CHGNet 0.3.0+D3(BJ) (machine-learned potential) gives Al4SbAs3 in P-43m (+1.5% uniaxial strain along [001]) a mean atomic volume of 23.8 Å^3/atom.

TPSS gives NiAs-type NiBi in P63/mmc a mean atomic volume of 19.2 Å^3/atom.

GFN1-xTB (tight binding) gives orthorhombic SiGe₇ in #38 (+2% uniaxial strain along [010]) a mean atomic volume of 24.2 Å^3/atom.

DFT (PBE) gives Zn3S2Te in P3m1 a mean atomic volume of 23.1 Å^3/atom.

DFT (PBE) predicts that hexagonal Co₄InGa in #187 has a DOS near EF (about ±0.2 eV) of 1.655 states/eV per atom, a spin polarization P close to the Fermi level of -64.28 % and a highest spin moment of any atom of 1.306 μB.

rev-vdW-DF2 predicts that orthorhombic In₂ClI in #38 (-1.5% uniaxial strain along [010]) has a computed bandgap of 1.11 eV.

DFT (LDA) predicts that orthorhombic WMoO₆ in #38 (+1.5% uniaxial strain along [010]) has a strain energy of 1.369 meV atom⁻¹ and a σ (uniaxial, tension positive) of 2.140 GPa.

B3LYP predicts that orthorhombic SrTiO₃ in #38 (+3% uniaxial strain along [001], other dimensions held) has a computed minimum direct energy gap of 4.678 eV. Experiment gives unstrained SrTiO3 (cubic perovskite, Pm-3m) a smallest direct gap of 3.77 eV (single crystal, 300 K, spectroscopic ellipsometry).